DFT results

DFT-PBEsol gives ScInSi<sub>2</sub>O<sub>7</sub> (C2, no. 5) a lattice constant a of 6.567 Å, a lattice constant b of 8.570 Å and a lattice constant c of 4.711 Å.

DFT-PBEsol predicts that InSn (Pm-3m, no. 221) has a lattice constant a of 3.734 Å.

DFT-PBEsol predicts that a Zn atom occupying a Ga lattice site (Zn<sub>Ga</sub>) in ordered In<sub>0.5</sub>Ga<sub>0.5</sub>AlO<sub>3</sub> (R3, no. 146) (substitution level 1/4) has a lattice constant a of 5.028 Å, a lattice constant c of 13.34 Å, a mean distance from the doped site to its 6 nearest neighbours of 2.086 Å and a change in volume per atom of 0.268 %.

DFT-PBE gives Ge3Si3N8 (Pm) a lattice constant a of 7.866 Å, a lattice constant b of 3.014 Å, a lattice constant c of 7.896 Å, a density of 4.230 g/cm³, a mean distance to the nearest neighbour of 1.771 Å and a β of the conventional cell of 119.7 °.

DFT-PBEsol gives ordered Hf<sub>0.25</sub>Zr<sub>0.5</sub>Ti<sub>0.25</sub>O<sub>2</sub> (I-4, no. 82) a lattice constant a of 5.014 Å and a lattice constant c of 10.36 Å.

DFT (LDA) predicts that GaAlAs2 (P1) has a lattice constant a of 3.964 Å, a lattice constant b of 6.520 Å and a lattice constant c of 10.47 Å.

DFT (r2SCAN) predicts that a vanadium atom occupying a Mo lattice site in MoAlB (C2/c, no. 15) (substitution level 1/10) has a lattice constant a of 3.194 Å, a lattice constant b of 13.97 Å, a lattice constant c of 3.091 Å, a mean distance from the doped site to its 6 nearest neighbours of 2.300 Å and a change in volume per atom of -0.596 %.

DFT-PBE gives a Ti atom occupying a vanadium lattice site (Ti<sub>V</sub>) in thortveitite-type manganese pyrovanadate (25% Ti doping) a lattice constant a of 6.381 Å, a lattice constant b of 8.733 Å, a lattice constant c of 5.099 Å, a mean distance from the doped site to its 4 nearest neighbours of 1.863 Å and a change in volume per atom of -0.096 %.

DFT (LDA) predicts that sodium metasilicate (Cmc2<sub>1</sub>, no. 36) has a lattice constant a of 10.40 Å, a lattice constant b of 5.996 Å and a lattice constant c of 4.734 Å. When Na2SiO3 (Cmc21) is measured, a = 10.43, b = 6.02, c = 4.81 Å (diffraction, on the paper's own axes).

DFT (LDA) predicts that a sheet of MoReS4 has a lattice constant a of 3.061 Å, a lattice constant b of 5.413 Å and a height between the outermost atoms of 3.290 Å.

DFT-PBEsol gives YGaAlN<sub>3</sub> (Cc, no. 9) a lattice constant a of 10.18 Å, a lattice constant b of 5.808 Å, a lattice constant c of 5.163 Å and a β of the conventional cell of 90.03 °.

DFT-PBE gives ordered Zr<sub>0.5</sub>Ti<sub>0.5</sub>Ge (Amm2, no. 38) a lattice constant a of 7.553 Å, a lattice constant b of 3.861 Å, a lattice constant c of 4.890 Å, a density of 6.623 g/cm³, a mean distance to the nearest neighbour of 2.670 Å and a shortest distance between two atoms of 2.634 Å.

DFT-PBE gives Cd4Hg2SSe5 (P3m1) a lattice constant a of 4.361 Å and a lattice constant c of 21.40 Å.

DFT-PBE gives a Cl atom occupying an O lattice site (Cl<sub>O</sub>) (site 3 of 3) in ordered Mg<sub>0.2</sub>Zn<sub>0.8</sub>O (I-4m2, no. 119) (20% Cl doping) a lattice constant a of 3.415 Å, a lattice constant c of 24.88 Å, a mean distance from the doped site to its 4 nearest neighbours of 2.582 Å and a change in volume per atom of 17.49 %.

DFT-PBEsol predicts that Ag6SiSb (Pmm2) has a lattice constant a of 4.627 Å, a lattice constant b of 5.921 Å, a lattice constant c of 5.079 Å, a density of 9.512 g/cm³, a mean distance to the nearest neighbour of 2.840 Å and a mean distance from Si to its 12 nearest neighbours of 2.879 Å.

DFT (LDA) predicts that L12 MnPt3 (Pm-3m) has a lattice constant a of 3.838 Å, a density of 18.80 g/cm³, a mean distance to the nearest neighbour of 2.714 Å and a shortest distance between two atoms of 2.714 Å. When it is measured, a = 3.897 Å (diffraction).

DFT-PBEsol gives a Mn atom occupying a Li lattice site (Mn<sub>Li</sub>) (site 1 of 2) in Li<sub>2</sub>ScInO<sub>4</sub> (I-4m2, no. 119) (substitution level 1/8) a lattice constant a of 4.297 Å, a lattice constant c of 9.281 Å, a mean distance from the doped site to its 4 nearest neighbours of 2.156 Å and a change in volume per atom of 2.323 %.

DFT-PBE predicts that In<sub>2</sub>AlAs<sub>3</sub> (I-4m2, no. 119) has a lattice constant a of 4.258 Å, a lattice constant c of 18.06 Å, a density of 4.884 g/cm³, a mean distance to the nearest neighbour of 2.583 Å and a shortest distance between two atoms of 2.516 Å.

DFT-PBEsol predicts that a Cu atom occupying a Co lattice site (Cu<sub>Co</sub>) in rutile cobalt(II) fluoride (biaxial ε<sub>∥</sub> = -1.6% on (001), doping level 1/8) has a lattice constant a of 4.542 Å, a lattice constant c of 3.243 Å, a mean distance from the doped site to its 6 nearest neighbours of 2.076 Å and a change in volume per atom of 0.176 %.

DFT-PBE gives C49 zirconium disilicide (biaxially strained by +1.2% in the (001) plane) a lattice constant a of 3.750 Å, a lattice constant b of 14.98 Å and a lattice constant c of 3.653 Å. Experiment gives ZrSi2 (Cmcm) a = 3.697, b = 14.74, c = 3.666 Å (powder, Debye-Scherrer X-ray diffraction, on the paper's own axes).

DFT-PBE gives an As atom occupying a P lattice site (As<sub>P</sub>) in zinc-blende aluminum phosphide (substitution level 1/27) a lattice constant a of 5.520 Å, a mean distance from the doped site to its 4 nearest neighbours of 2.450 Å and a change in volume per atom of 0.436 %.

DFT-PBEsol predicts that NaBeAs (P63/mmc) has a lattice constant a of 3.815 Å and a lattice constant c of 8.853 Å. Experiment gives it a = 3.82, c = 8.948 Å (single crystal, powder and single-crystal diffraction).

r2SCAN+D3(BJ) gives a Sc atom occupying a Mo lattice site (Sc<sub>Mo</sub>) (next to 3 Se and 3 Te) in ordered MoSe<sub>1.5</sub>Te<sub>0.5</sub> (P3m1, no. 156) (substitution level 1/8) a lattice constant a of 3.381 Å, a lattice constant c of 13.28 Å, a mean distance from the doped site to its 6 nearest neighbours of 2.724 Å and a change in volume per atom of 1.438 %.

DFT-PBEsol gives a Ge atom occupying a P lattice site (Ge<sub>P</sub>) (4-fold site) in AlB<sub>2</sub>P<sub>2</sub>As (Cm, no. 8) (+3% biaxial strain in the (10-10) plane (indexed on the ordered cell), 1 in 8) a lattice constant a of 5.762 Å, a lattice constant b of 3.445 Å, a lattice constant c of 9.250 Å, a mean distance from the doped site to its 4 nearest neighbours of 2.110 Å and a change in volume per atom of 1.446 %.